Simulation summary

| formula | symmetry | system | functional | remark | result | observed |
|---|---|---|---|---|---|---|
| w-BN | - | Zn substituting for B, 1 in 24 | r²SCAN | doubtful: the moment doesn't fit the electron count, so bands are partly filled on this k-mesh | total spin moment per cell 0.778 μ_B; maximum local spin moment 0.075 μ_B | - |
| PtSeTe | #164 | Rh_Pt center (next to 6 Te), 1 out of 8 | r²SCAN+rVV10 | doubtful: it includes the strain energy of another functional's geometry | energy of substitution -0.2 eV | - |
| (11-20)-oriented TiCuAl3 surface | #156 | film 8.3 angstroms in thickness | PBEsol | - | D(E) averaged from about 0.2 eV below to about 0.2 eV above EF 0.774 states/eV per atom | - |
| corundum-type Ga2O3 | - | - | PET-OMAD-S (machine-learned potential) | - | volume per atom 10 Å^3/atom | Ga2O3 (C2/m): volume 10.44 Å³/atom (273 K, diffraction) |